Simulation summary

## Li8Se3O (Pm-3m)
PET-OMAD-S+D3(BJ) (machine-learned potential) results
bulk modulus B0: 48 GPa

## Ni3Hf2S2 (R-3m)
DFT (PBEsol) results
D_calc: 9.960 g/cm³
mean nearest-neighbour distance: 2.341 Å
lattice constant a: 5.133 Å
lattice constant c: 13.09 Å
mean first-shell distance at the Hf site: 2.614 Å

## LiTi₂ (P6₃/mmc)
r2SCAN meta-GGA results
remark: doubtful: it relaxed to a cell whose proportions differ from the given one's by over 8%
magnetic moment per atom: 0.96 μB per atom

## AgGa (P6̄m2)
PBE+D3 results
remark: doubtful
electronic DOS in a window of about ±0.2 eV centered on the Fermi energy: 0.251 states/eV per atom

## B2NAs (P-4m2), +3% uniaxial strain along [110]
PET-OMat-S (machine-learned potential) results
E(ε) − E(0): 9.050 meV per atom
applied uniaxial stress (σ > 0 for tension): 10.27 GPa

## COVW (R3m)
DFT (PBE) results
heat of formation: -0.71 eV/atom

## AlB2-type B₂Nb (P6/mmm), -2% uniaxial strain along [11-20]
DFT-LDA results
electronic DOS in a window of about ±0.2 eV centered on the Fermi energy: 0.342 states/eV per atom
Fermi-surface average of vF: 8.266 10⁵ m/s

## OsSi (Pm3̄m)
rev-vdW-DF2 results
remark: doubtful
Fermi-surface average of vF: 9.067 10⁵ m/s

## beta-AlCo, +2.25% uniaxial strain along [110]
DFT (PBEsol) results
atomic volume: 11.4 Å3/atom

## Hg₄STe₃ (P4̄3m)
Stillinger-Weber (force field) results
atomic volume: 31.3 Å3/atom

## cubic Li₂S, +3% biaxial strain in the (110) plane
DFT (PBEsol) results
remark: without LO-TO splitting
highest-frequency Γ mode without LO–TO splitting: 377 cm-1
measured: unstrained Li2S (Fm-3m): highest zone-centre phonon 373 cm⁻¹ (powder, Raman spectroscopy)

## KLaO₂ (R3̄m)
DFT (PBEsol) results
heat of formation: -2.73 eV/atom

## fluorite-type F₂Pb
DFT-LDA results
calculated min. direct gap: 4.330 eV
measured: band gap 5.84 eV (298 K, reflectance)

## CuPtTiW (P4mm)
PET-OMAD-S (machine-learned potential) results
atomic volume: 14.5 Å3/atom

## AlIrRhTi (P4mm)
r2SCAN meta-GGA results
electronic DOS in a window of about ±0.2 eV centered on the Fermi energy: 0.718 states/eV per atom
Fermi-surface average of vF: 3.293 10⁵ m/s
orientationally averaged unscreened plasma frequency: 4.367 eV
free-carrier plasma energy in the ab plane: 5.136 eV
ωp ∥ c: 2.108 eV
direction-averaged resistivity scaling figure of merit (ρ0λ): 10.60 10⁻¹⁶ Ω m²

## AlB₂N₃ (I4̄m2), +0.8% biaxial strain in the (001) plane
DFT (PBEsol) results
atomic volume: 7.4 Å3/atom